Simulation summary

C54 titanium digermanide (#70); PET-MAD-S 1.6 (machine-learned potential); lowest optical phonon at the zone centre (negative if imaginary): 76.59 cm⁻¹
TaVCN (P-3m1); DFT-PBEsol; volume: 10.0 Å³/atom
orthorhombic Sc4NS3 (#65); PET-MAD-S 1.6 (machine-learned potential); shear modulus (Hill average): 74.51 GPa; Young's modulus (Hill average): 182.2 GPa; Poisson's ratio (Hill average): 0.223; longitudinal speed of sound in a polycrystal: 7.460 km/s; transverse speed of sound in a polycrystal: 4.455 km/s; elastic Debye temperature: 582.1 K
hexagonal CuTi4C2Sb (#187); DFT (r2SCAN); density: 5.998 g/cm³; mean distance to the nearest neighbour: 2.300 Å; lattice constant a: 3.128 Å; lattice constant c: 13.10 Å; mean distance from the Cu site to its 12 nearest neighbours: 2.916 Å
rhombohedral ZrCu2Cl6 (#148); PET-OMat-S+D3(BJ) (machine-learned potential); lowest optical phonon at the zone centre (negative if imaginary): 51.96 cm⁻¹
tetragonal Ga4Al2Ca (#139); DFT-PBEsol; lowest optical phonon at the zone centre (negative if imaginary): -37.17 cm⁻¹
monoclinic sodium zirconium oxide (Na2ZrO3) (#15); DFT (r2SCAN) (remark: without LO-TO splitting); highest zone-center phonon: 717 cm-1
TaRuIrCu (Pmmm); DFT-PBEsol; bulk modulus: 281 GPa
orthorhombic Sn2S3Se (#46); PET-MAD-S 1.6 (machine-learned potential); mean lattice thermal conductivity at 300 K: 5.099 W/(m K); mean lattice thermal conductivity at 300 K with a single isotope of each element: 5.182 W/(m K)
tetragonal Zn2CdCa2Te5 (#119); HSEsol; calculated smallest direct gap: 2.061 eV; hole mass (harmonic mean over directions): 0.504 m_e
orthorhombic AlCuHf2 (#47); BEEF-vdW; formation energy: -0.18 eV/atom
orthorhombic CuCd2Ti6 (#69), uniaxially strained by +2.25% along [010], zero transverse strain; DFT (r2SCAN); density of states within about 0.2 eV of the Fermi level: 0.766 states/eV per atom
Hg2STe (P-4m2), +3% biaxial strain in the (001) plane; DFT (LDA); energy relative to the unstrained cell: 6.503 meV/atom; mean in-plane stress, positive in tension: 1.148 GPa
trigonal Mg3Cd3S5Te (#156); DFT (r2SCAN); calculated smallest direct gap: 0.657 eV
LaZr3N4 (Pm-3m); PET-OMAD-S (machine-learned potential); bulk modulus: 200 GPa
monoclinic GaNi4Nb (#12); hybrid DFT (HSE06) (remark: doubtful: it relaxed to a cell whose proportions differ from the given one's by over 8%); elastic Debye temperature: 343.6 K
tetragonal CuPdTiHf (#99); DFT (LDA); density of states within about 0.2 eV of the Fermi level: 0.529 states/eV per atom; mean Fermi velocity: 3.831 10⁵ m/s
orthorhombic SnSiO4 (#65), +3% equibiaxial strain in (010), other strain components zero; DD-RSH-CAM; calculated band gap: 4.49 eV
rhombohedral Zn3Hg2S5 (#160), +1% strain applied along the [11-20] axis; Stillinger-Weber (force field); lowest optical phonon at the zone centre (negative if imaginary): 33.77 cm⁻¹
defect chalcopyrite cadmium aluminum selenide; evGW0@r2SCAN; calculated smallest direct gap: 3.656 eV [measured: optical gap 2.95 eV (assuming a direct transition, at room temperature, by optical transmittance and reflectance, on a single crystal)]
tetragonal AlGaBaSe4 (#125), (001) biaxial strain, ε = +0.75%; hybrid DFT (HSE06); lowest optical phonon at the zone centre (negative if imaginary): 35.93 cm⁻¹
tetragonal Sn2AuInCu2 (#115); mBEEF; density of states within about 0.4 eV of the Fermi level: 0.310 states/eV per atom; energy of mixing from CuInSn and CuAuSn in the P42/mmc structure: -4.135 meV/atom
rhombohedral AlZr6N (#148); hybrid DFT (HSE06); calculated band gap: 0.00 eV
orthorhombic IrPTe (#29); DFT-PBEsol; transverse speed of sound in a polycrystal: 3.172 km/s; elastic Debye temperature: 397.4 K